First-principles data

Ca6Sb3As (space group P2_1/c, no. 14) / HSE / theoretical minimum direct band gap 1.52 eV / theoretical E_gap with SO coupling 1.43 eV / theoretical lowest direct bandgap including spin-orbit interaction 1.43 eV
AlCsP2Se4S3 (space group C2, no. 5) / HSE / theoretical minimum direct band gap 2.99 eV / theoretical E_gap with SO coupling 2.96 eV
C18H28F6O6Zn (space group P-1, no. 2) / HSE / theoretical minimum direct band gap 4.37 eV / theoretical E_gap with SO coupling 4.37 eV
Zn2SrP2 (space group I4/mmm, no. 139) / HSE / theoretical minimum direct band gap 1.36 eV / theoretical E_gap with SO coupling 0.93 eV; vs lab value: Zn2SrP2 (P-3m1): smallest direct gap 1.89 eV (powder, diffuse reflectance), band gap 1.7 eV (powder, diffuse reflectance)
InCoLiF6 (space group P4_2nm, no. 102) / r2SCAN+U / theoretical minimum direct band gap 3.57 eV
VAlTlF6 (space group Imma, no. 74) / HSE / theoretical minimum direct band gap 2.65 eV / theoretical E_gap with SO coupling 2.29 eV
CaNa2AsF (space group P4/mmm, no. 123) / HSE / theoretical minimum direct band gap 1.99 eV / theoretical E_gap with SO coupling 1.83 eV
ZnMnAl4Se8 (space group C2) / HSE / theoretical minimum direct band gap 3.22 eV
C10H13NO6 (space group P1, no. 1) / HSE / theoretical minimum direct band gap 5.50 eV / theoretical E_gap with SO coupling 5.41 eV
PtAgO2 (space group C2/m, no. 12) / HSE / theoretical minimum direct band gap 1.87 eV / theoretical E_gap with SO coupling 1.24 eV / theoretical lowest direct bandgap including spin-orbit interaction 1.91 eV
NpAuAg2Cl8 (space group P-1, no. 2) / r2SCAN+rVV10 / theoretical minimum direct band gap 0.75 eV
Ga2HgLi2Cl6 (space group P-1, no. 2) / HSE / theoretical minimum direct band gap 4.06 eV / theoretical E_gap with SO coupling 3.86 eV / theoretical lowest direct bandgap including spin-orbit interaction 4.04 eV
PtRb4O4 (space group I4/m, no. 87) / HSE / theoretical minimum direct band gap 1.30 eV
Ag2In2SnS6 (space group C2/m) / HSE / theoretical minimum direct band gap 1.86 eV / theoretical E_gap with SO coupling 1.57 eV / theoretical lowest direct bandgap including spin-orbit interaction 1.85 eV
NpPmLi2O6 (space group R-3, no. 148) / HSE (remark: 4f levels left out) / theoretical minimum direct band gap 3.18 eV / theoretical E_gap with SO coupling 2.83 eV / theoretical lowest direct bandgap including spin-orbit interaction 2.85 eV
ReMgF6 (space group R-3, no. 148) / HSE / theoretical minimum direct band gap 5.74 eV
SnH2I2 (space group C2/m, no. 12) / HSE / theoretical minimum direct band gap 2.66 eV / theoretical E_gap with SO coupling 2.06 eV / theoretical lowest direct bandgap including spin-orbit interaction 2.57 eV
ReGdH9 (space group P6_3/mmc, no. 194) / HSE / theoretical minimum direct band gap 0.73 eV
C4H10CdCl4F6N2 (space group C2/c, no. 15) / HSE / theoretical minimum direct band gap 5.17 eV / theoretical E_gap with SO coupling 5.17 eV
NiTlAsO4 (space group R-3, no. 148) / HSE / theoretical minimum direct band gap 4.53 eV / theoretical E_gap with SO coupling 4.39 eV
CrBi2Se4Cl (space group C2/m, no. 12) / HSE / theoretical minimum direct band gap 1.50 eV / theoretical E_gap with SO coupling 1.26 eV
In2NaRbBr8 (space group I-4m2, no. 119) / HSE / theoretical minimum direct band gap 4.07 eV / theoretical E_gap with SO coupling 3.94 eV / theoretical lowest direct bandgap including spin-orbit interaction 3.94 eV
VKBr4 (space group P-1, no. 2) / r2SCAN+U+rVV10 / theoretical minimum direct band gap 1.34 eV
CeKRbCl6 (space group P-31c, no. 163) / HSE / theoretical minimum direct band gap 3.26 eV / theoretical E_gap with SO coupling 3.17 eV
Mo2AgLaO8 (space group I-4, no. 82) / HSE / theoretical minimum direct band gap 4.07 eV / theoretical E_gap with SO coupling 3.87 eV / theoretical lowest direct bandgap including spin-orbit interaction 3.91 eV
Tl2Pb2NpO6 (space group C2/m) / HSE / theoretical minimum direct band gap 2.86 eV
CdTl2Br2Cl2 (space group Ama2, no. 40) / HSE / theoretical minimum direct band gap 3.75 eV / theoretical E_gap with SO coupling 3.32 eV / theoretical lowest direct bandgap including spin-orbit interaction 3.37 eV
Be2RbCsBr6 (space group C2/c, no. 15) / HSE / theoretical minimum direct band gap 5.71 eV / theoretical E_gap with SO coupling 5.64 eV
TcNa4O5 (space group P-1, no. 2) / HSE / theoretical minimum direct band gap 1.88 eV
SnZnCaAs2 (space group Cmc2_1, no. 36) / HSE / theoretical minimum direct band gap 1.32 eV / theoretical E_gap with SO coupling 1.20 eV / theoretical lowest direct bandgap including spin-orbit interaction 1.31 eV
LiNaB2N2H10 (space group P-1, no. 2) / HSE / theoretical minimum direct band gap 5.72 eV / theoretical E_gap with SO coupling 5.56 eV
NaScTe2 (space group R-3m) / HSE / theoretical minimum direct band gap 2.15 eV / theoretical E_gap with SO coupling 1.08 eV / theoretical lowest direct bandgap including spin-orbit interaction 1.80 eV; vs lab value: band gap 1.2 eV (powder, optical absorption)